The (103) surface of ScNi2Si2 (space group I4/mmm) (no spin) was studied in r2SCAN, where its E_surf equals 1.63 J/m². BaTi2O5 (space group Pnma) was studied in r2SCANh, where its calculated smallest direct gap equals 4.46 eV, its calculated band gap in the presence of spin-orbit coupling equals 4.26 eV, its crystal density equals 4.75 g/cm^3 and its formation energy with respect to competing phases equals 0 meV/atom. When BaTi2O5 (C2) is measured, the optical gap is 3.4 eV (roughly, at an unstated temperature, from the optical absorption edge, on a single crystal). When BaTi2O5 (monoclinic, C2) is measured, the density is 5.2 g/cm³ (single crystal). Ti3GaC (space group Cmcm, orthorhombic) was studied in r2SCAN, where its mean atomic volume equals 14.1 Å^3/atom. BaAl2Ti2O8 (space group P-3) was studied in HSE06, where its calculated band gap equals 6.57 eV. Within r2SCAN+U, GdTiSbO6 (space group P312, trigonal) is found to have a crystal density of 6.09 g/cm^3 and a formation energy with respect to competing phases of 14 meV/atom. AgNO3 (space group R3c) was studied in BSE on r2SCAN, where its linear dichroism in N K-edge XAS equals 20.55 Mb and its energy of the first N K-edge peak below the conduction band minimum (BSE) equals 4.4 eV. Ga4SnSb2Te (space group I-4, tetragonal) was studied in r2SCAN, where its shear modulus μ equals 30 GPa and its Young's modulus of elasticity equals 75 GPa. CaCuSF (space group P4/nmm, tetragonal) was studied in PBEsol, with HSE06's band energies, where its acoustic phonon contribution to electron resistivity (to the nearest 5%) equals 0.00 %, its τm (electrons) equals 18 fs, its μn from full matrix elements, maximum over axes equals 91 cm2/V·s, its absolute value of the Seebeck coefficient S at n = 10¹⁸ cm⁻³ (n-type, same model) equals 320 μV/K, its conduction-band density-of-states mass from the HSE06 band structure equals 0.37 mₑ and its in-plane (basal) mobility of electrons in a uniaxial crystal equals 91 cm2/V·s. Within HSE06, LiMnTiO4 (space group P4_322, tetragonal) is found to have a calculated band gap of 3.10 eV. Within r2SCAN, Zr3SiO8 (space group P-43m, cubic) is found to have a mean atomic volume of 10.6 Å^3/atom. Within HSE06, BiInSe (space group Pnma, orthorhombic) is found to have a calculated band gap of 1.02 eV. Hg2CdSe3 (space group Cc, monoclinic) was studied in HSE06, where its mean atomic volume equals 29.3 Å^3/atom.